Calculated properties

When ZrO2 (monoclinic, P21/c) is measured, the highest zone-centre phonon is 753 cm⁻¹ (powder, Raman spectroscopy). According to r2SCAN, polar orthorhombic zirconium oxide (remark: without LO-TO splitting) has an ω$_{max}$(Γ) of 724 cm-1.

At the PBE level, half-Heusler ScPtSb (remark: without LO-TO splitting) shows an ω$_{max}$(Γ) of 217 cm-1.

At the PET-OMat-S (machine-learned potential) level, beta-NiMn (+2% biaxial strain in (001), no Poisson relaxation) (remark: without LO-TO splitting) shows an ω$_{max}$(Γ) of 226 cm-1.

In experiments on unstrained BaTiO3 (tetragonal perovskite, P4mm), the highest zone-centre phonon is 520 cm⁻¹ (powder, 300 K, Raman spectroscopy). At the r2SCAN+D3(BJ) level, tetragonal BaTiO3 [P4mm] (+2.4% biaxial strain in the (100) plane, other dimensions held) (remark: without LO-TO splitting) shows an ω$_{max}$(Γ) of 576 cm-1.

At the vdW-DF2 level, a two-dimensional crystal of cadmium(II) iodide (under an in-plane biaxial strain of +4%) (remark: without LO-TO splitting) shows an ω$_{max}$(Γ) of 127 cm-1.

According to WC, a two-dimensional crystal of tungsten telluride (under an in-plane biaxial strain of +1%) (remark: without LO-TO splitting) has an ω$_{max}$(Γ) of 241 cm-1.

According to PBEsol, InAl3 [P-6m2] (remark: without LO-TO splitting) has an ω$_{max}$(Γ) of 295 cm-1.

At the MACE-MPA-0 (machine-learned potential) level, NbZr$_2$O$_6$ [P$\bar{3}$m1] (remark: without LO-TO splitting) shows an ω$_{max}$(Γ) of 549 cm-1.

According to CHGNet 0.3.0 (machine-learned potential), L10 NiFe (+0.5% isotropic strain within the (001) plane) (remark: without LO-TO splitting) has an ω$_{max}$(Γ) of 155 cm-1.

According to PBE, GaAl$_2$B$_2$N$_5$ [R3m] (ε_[0001] = -2.4%, uniaxial) (remark: without LO-TO splitting) has an ω$_{max}$(Γ) of 1172 cm-1.

At the r2SCAN level, SrAl$_2$SnO$_6$ [I$\bar{4}$2m] (remark: without LO-TO splitting) shows an ω$_{max}$(Γ) of 766 cm-1.

According to PET-MAD-S 1.6 (machine-learned potential), CdZn$_2$O$_3$ [Imm2] (+0.75% isotropic strain within the (001) plane) (remark: without LO-TO splitting) has an ω$_{max}$(Γ) of 540 cm-1.

According to PBE, RhPd [P4/mmm] (ε_[110] = -1.2%, uniaxial) (remark: without LO-TO splitting) has an ω$_{max}$(Γ) of 219 cm-1.

According to MACE-MPA-0 (machine-learned potential), Ta$_2$Si$_3$C$_5$ [R3m] (remark: without LO-TO splitting) has an ω$_{max}$(Γ) of 856 cm-1.

At the SevenNet-0 (machine-learned potential) level, Ba$_2$SrSn$_3$O$_9$ [P4/mmm] (remark: without LO-TO splitting) shows an ω$_{max}$(Γ) of 691 cm-1.

According to SevenNet-0 (machine-learned potential), LiAlHf$_2$O$_6$ [P4/mmm] (remark: without LO-TO splitting) has an ω$_{max}$(Γ) of 810 cm-1.